First-principles data

With DFT-LDA, we obtain for NiMg₃O₄ (space group Pm3̄m, #221) (remark: not the ground state; doubtful) a total magnetic moment per atom of 0.00 μB per atom.
With PBE+D3(BJ), we obtain for In₂CuLiTe₄ (space group I4̄, #82) a θ_D from elastic constants of 180.6 K.
Calculations on SnSi₂Ge₃N₈ (space group Pm, #6) with DFT (PBEsol) yield a mean clamped-ion dielectric constant of 5.214.
Calculations on PtGe₂ (space group Pnnm, #58) with r2SCAN meta-GGA yield an a of 5.761 angstrom, a unit cell dimension b of 6.215 angstrom and a c of 2.971 angstrom. In the lab, PtGe2 (Pnnm) shows a = 5.779, b = 6.197, c = 2.914 Å (diffraction, on the paper's own axes).
With PBE+D3(BJ), we obtain for NbTaS₂Se₂ (space group P6̄m2, #187) an a of 3.364 angstrom and a c of 12.26 angstrom.
Calculations on the VLaLiO₄(100) surface (space group P4/nmm, #129) (3.8 Å thick film) with r2SCAN meta-GGA yield a total magnetic moment per atom of 0.14 μB per atom.
With RPBE, we obtain for the NbVC₂(112̄0) surface (space group P6̄m2, #187) (8.8 Å thick film) a calculated energy band gap of 0.00 eV.
Calculations on a neutral Si monovacancy (V_Si) (site 1 of 2) in GeSi₂N₄ (space group P2₁/m, #11) (28-atom host supercell) with AM05 yield a largest atomic spin magnetic moment of 0.627 μ_B.
With DFT (PBEsol), we obtain for In₆As₅Sb (space group P3m1, #156) a Voigt–Reuss–Hill shear modulus of 23.79 GPa, a Hill Young's modulus E_H of 62.01 GPa, an elastic stiffness constant C11 of 85.57 GPa, an elastic stiffness constant C12 of 40.19 GPa and an elastic stiffness constant C13 of 29.46 GPa.
Calculations on Sn₂GeC (space group P4̄m2, #115) with DFT (PBE) yield a cell volume per atom of 23.2 Å3/atom.
Calculations on a neutral Nb vacancy in NbW3 (space group P4/mmm) (32-atom cell) with DFT (PBE) yield a D(E) averaged from about 0.4 eV below to about 0.4 eV above E_F of 0.556 states/eV per atom.
Calculations on the HfAg₂BaO₄(010) surface (space group C2/m, #12) (8.5 Å thick film) with DFT (PBEsol) yield an electron affinity of 2.61 eV.
Calculations on the (110) surface of antifluorite K2O (space group Fm-3m) (9.0 Å film) with DFT (PBEsol) yield an ionization energy of 2.47 eV.
Calculations on C replacing N (C_N) (site 4 of 4) in α-Si₃N₄ (1 out of 16) with LAK yield a net magnetic moment of the simulation cell (spin only) of 1 μ_B and a largest atomic spin magnetic moment of 0.392 μ_B.
With DFT (PBEsol), we obtain for the (100) surface of CsCNS (space group Pnma) (7.9 Å film) a surface energy γ of 0.11 J/m2.
With HSE06@PBE, we obtain for the YLuO₃(112̄0) surface (space group P3m1, #156) (7.2 Å thick film) a calculated energy band gap of 4.31 eV.